## monoclinic Sc6S5 (space group C2/m)
r2SCAN results
incompressibility: 96 GPa

## cubic LiSiB (space group F-43m)
AMSET (on r2SCAN's bands) results
electron mobility in the cell: 1252.0 cm2/V·s
hole mobility in the cell: 866.6 cm2/V·s

## (111) L12 MnZn3 surface
r2SCAN results
electron work function: 4.5 eV

## In2SnS (space group I-42d), (110) surface
r2SCAN+rVV10 results
ionization potential (IP): 4.8 eV

## monoclinic Cu2NiSiO5 (space group C2/c), double counting: following, bands: r2scan, kelvin: 600
r2SCAN+DMFT at 600 K results
percentage of magnetic-ion-derived states at the poorer edge of the DMFT gap E_g, reported as 0 if E_g is zero or set by a wide band: 1 %

## O-Ti2NbAl
r2SCAN results
magnetization M: 0.0 Bohr magnetons per atom

## half-Heusler ZrPdSn
HSE06, with r2SCAN's spin-orbit correction results
theoretical absorber band gap in the cell: 0.64 eV

## L11 PdAg
r2SCAN results
magnetization M: 0.0 Bohr magnetons per atom

## orthorhombic LaYO3 (space group Pnma)
r2SCAN+U results
D_calc: 6.00 g/cm³
energy relative to the most stable decomposition products: 16 meV atom⁻¹

## tetragonal TiZn2In (space group P4/mmm)
PBEsol+DMFT at 600 K with a fixed double counting results
percentage of magnetic-ion-derived states at the poorer edge of the DMFT gap E_g, reported as 0 if E_g is zero or set by a wide band: 0.00 %

## Rb2SnO2 (space group P-1)
r2SCAN+rVV10 results
magnetization M: 0.0 Bohr magnetons per atom

## monoclinic LaZrTa3O11 (space group C2)
r2SCAN results
cell volume per atom: 13 Å3/atom

## tetragonal Cu2BeGeTe4 (space group I-42m)
HSE06+D3 results
theoretical bandgap: 0.2 eV

## MoPd8 (space group I4/mmm)
r2SCAN results
incompressibility: 201 GPa

## LaTh3N4 (space group Cmmm)
r2SCAN+rVV10 results
shear modulus of elasticity: 88 GPa
tensile modulus: 226 GPa

## NiAs-type TiS
LDA results
cell volume per atom: 14 Å3/atom
experiment: volume 15.18 Å³/atom (diffraction)